DFT results

L12 lanthanum tristannide; rev-vdW-DF2; Poisson's ratio (Hill average): 0.309; longitudinal speed of sound in a polycrystal: 3.445 km/s; transverse speed of sound in a polycrystal: 1.812 km/s; elastic Debye temperature: 196.6 K [expt.: Debye temperature = 205 K (calorimetric, experimental value quoted from Bucher et al.)]